| formula | symmetry | system | theory | remark | result | experiment |
|---|---|---|---|---|---|---|
| LaPd4Sb2 | P42/mnm | - | r2SCAN | - | magnetization M 0.0 μB/atom | - |
| olivine-type Mg2GeS4 | - | - | HSE06 | - | computed E_g (direct) 3.59 eV; computed band gap with SOC 3.47 eV | - |
| HoAsO4(100) slab | I41/amd, tetragonal | - | the study of adsorption in HSE06+D4 (starting from r²SCAN's structures) | - | ΔE_ads of H (HSE06-D4) 0.74 eV | - |
| BaTi5O11 | P21/c, monoclinic | metal: Al, role: anode | HSE06 | - | average discharge voltage to a 0.05 V cutoff vs. Al metal 0.20 V; Al storage capacity down to 0.05 V 3152 mAh/g; relative volume change upon reaction with aluminum down to 0.05 V 153 % | - |
| Sc3In2Te6 | C2/m | interstitial H | r²SCAN+rVV10 | - | H–host binding energy for a single guest atom -0.89 eV; ΔV on adding one H atom 16.3 Å^3; net cell magnetic moment change ΔM for one added H atom 0.00 Bohr magnetons | - |
| Zn2InPN4 | Pc, monoclinic | - | r²SCAN+rVV10 | - | mass density 6.01 g/cc; formation energy with respect to competing phases 12 meV per atom; cohesive energy 4.09 eV/atom | - |
| RuIn3 | P42/mnm | - | HSE06+D3 | - | E_form -0.3 eV/atom | - |
| BiInO3 | Pna21 | - | r2SCAN | - | magnetization M 0.0 μB/atom | - |
| FeCo6In3(010) slab | P21/m, monoclinic | - | r2SCAN | - | electron work function 4.5 eV | - |
| MoAl | P4/nmm, tetragonal | - | r2SCAN | - | E_form -0.2 eV/atom | - |
| K4CdAs2 | R-3m, rhombohedral | - | HSE06+D3 | - | volume 36 Å³ per atom | volume 38.42 Å³/atom (diffraction) |
| AgInTe2 chalcopyrite(110) slab | - | - | DD-RSH-CAM, as a correction to r²SCAN+rVV10 | - | DD-RSH-CAM ionization potential 5.55 eV; DD-RSH-CAM electron affinity 4.16 eV | - |
| Cu2ZnSiTe2Se2 | C2, monoclinic | substitutional Mn on the Si site (Mn(Si)) | r²SCAN, against HSE06's band edges | - | deepest defect level measured from the nearest band edge 0.58 eV | - |
| Ni-lizardite (Ni3Si2O5(OH)4) | - | (10-10) slab | r²SCAN+U+rVV10 | - | surface energy γ 2.0 J/m² | - |
| CaMg28Cd2ZnO32 | I4/mmm, tetragonal | - | r²SCANh | - | computed band gap with SOC 4.66 eV; mass density 4.08 g/cc; formation energy with respect to competing phases 51 meV per atom | - |
| HfTa2N | P4/nmm, tetragonal | - | PBEsol | - | mass density 15.53 g/cc; formation energy with respect to competing phases 47 meV per atom; DOS(E_F) 0.59 per eV per atom | - |
| Cu2Si | P-62m, hexagonal | - | r2SCAN | - | volume 12 Å³ per atom | - |
| CuHg2AlSe4 | I-4, tetragonal | - | HSE06+D3 | - | computed band-gap energy 1.0 eV | - |
| Sc3Si5 | P-62m | - | r²SCAN+rVV10 | - | incompressibility 104 GPa | - |
| Hg2BeTe3(100) slab | Cmc21, orthorhombic | - | r²SCAN+rVV10 | - | E_vac − E_CBM (semilocal DFT) 4.26 eV; IE (semilocal DFT) 5.07 eV | - |
| Hg3BeSe4(101) slab | I-42m, tetragonal | - | r2SCAN | - | surface energy γ 0.3 J/m² | - |
| Dy3SbO3 | C2/m, monoclinic | - | r²SCAN+rVV10 | 4f moments left out | magnetization M 0.0 μB/atom | - |
| Ca4ZrN4 | P-1, triclinic | - | HSE06 | - | E_form -1.1 eV/atom | - |
| MgZnS2 | P-4m2, tetragonal | - | r2SCAN | - | mass density 3.03 g/cc; formation energy with respect to competing phases 29 meV per atom; cohesive energy 3.56 eV/atom | - |